Calculated properties

hybrid DFT (HSE06) gives LaMoO4(010) (C2/c, no. 15) (17.2 Å thick film) a calculated band gap of 1.19 eV.
DFT (r2SCAN) gives LaSiZn (F222, no. 22) a calculated band gap of 0.00 eV.
DFT (r2SCAN) gives scheelite-type AsNdO4 a calculated band gap of 2.09 eV.
HSEsol predicts that As3Ga3InP(010) (P1, no. 1) (4.0 Å thick film) has a calculated band gap of 2.31 eV.
DFT (r2SCAN) predicts that Co2CuTi3(10-10) (P-3m1, no. 164) (14.5 Å thick film) (remark: doubtful) has a calculated band gap of 0.00 eV.
HISS gives a (11-20) film of Co3PtRh (~8 Å thick, outermost Rh replaced by Ni) a calculated band gap of 0.00 eV.
hybrid DFT (HSE06) predicts that Cl6LiPbRb(11-20) (P312, no. 149) (13.2 Å thick film) has a calculated band gap of 1.47 eV.
HISS gives GaMgRu(100) (Amm2, no. 38) (10.5 Å thick film) a calculated band gap of 0.00 eV.
DFT (r2SCAN) gives ordered Cd0.5Zn0.5S(110) (I-42d, no. 122) (4.0 Å thick film) a calculated band gap of 2.83 eV.
GAM gives MnCo2Pd3Ni9 (Cm) a calculated band gap of 0.00 eV.
hybrid DFT (HSE06) gives CuV9 (Cmmm, no. 65) a calculated band gap of 0.00 eV.
HISS predicts that the (100) surface of Rb2NiAs2 (Cmcm) (13.5 Å film) has a calculated band gap of 0.91 eV.
hybrid DFT (HSE06) predicts that N2TeZr2(11-20) (P6_3/mmc, no. 194) (5.5 Å thick film) has a calculated band gap of 1.42 eV.
HISS+SOC gives BaO6Ta2(010) (C2/m, no. 12) (7.8 Å thick film) a calculated band gap of 6.04 eV. In experiments on bulk BaO6Ta2 (orthorhombic), the band gap is 4.1 eV.
hybrid DFT (HSE06) predicts that GeN2Sr(110) (I-42d, no. 122) (6.0 Å thick film) has a calculated band gap of 2.69 eV.
DFT (r2SCAN) gives Hf3Pt2Sc(110) (Pmc2_1, no. 26) (7.9 Å thick film) a calculated band gap of 0.00 eV.
hybrid DFT (HSE06) gives NbRh (Pmma, no. 51) a calculated band gap of 0.00 eV. Measurements on it find a band gap of 0 eV (B19, a metal, no gap).
DFT (PBEsol) predicts that the (001) surface of Co2Pd3Ni4 (C2/m) (5.5 Å film) has a calculated band gap of 0.00 eV.
HISS predicts that CMo2Si(11-20) (P-6m2, no. 187) (5.9 Å thick film) has a calculated band gap of 0.00 eV.
N12-SX predicts that AsAuTe(110) (Pnma, no. 62) (8.5 Å thick film) has a calculated band gap of 0.00 eV.
HSE12s predicts that the (10-10) surface of NiPo (P63/mmc) (10.8 Å film) has a calculated band gap of 0.00 eV.
DFT (r2SCAN) gives ordered Hf2Se0.5S0.5 (Amm2, no. 38) a calculated band gap of 0.00 eV.
WC gives ZnO2 (Pa-3) a calculated band gap of 2.27 eV. Experimentally, ZnO2 (Pa-3) has a band gap of 4.5 eV (nanostructure, optical measurement).
PBEsol+DMFT gives AsI6MnTl (P312, no. 149) a calculated band gap of 2.03 eV.
PBEsol0 gives As6BGa5 (Pm, no. 6) a calculated band gap of 1.72 eV.
hybrid DFT (HSE06) predicts that a (001) film of Ni3Pt4Ta2 (thickness ≈ 8 Å, indices referred to the ordered cell, Ru substituted for the outermost Ni) has a calculated band gap of 0.00 eV.
DFT (r2SCAN) gives IrNiO4 (I4_1md, no. 109) a calculated band gap of 0.00 eV.
DFT-LDA gives CaGa4 (I4/mmm) a calculated band gap of 0.00 eV.
DFT-LDA predicts that the (110) surface of AgZn4 (I4/m) (8.7 Å film) has a calculated band gap of 0.00 eV.
HSEsol gives O6TaTi2(001) (P4_2/mnm, no. 136) (4.5 Å thick film) a calculated band gap of 2.04 eV.
HISS predicts that ordered In0.8Ga0.2Te(010) (Immm, no. 71) (12.3 Å thick film) has a calculated band gap of 0.00 eV.
DFT (PBEsol) gives CoPt3Ni3 (Imm2) a calculated band gap of 0.00 eV.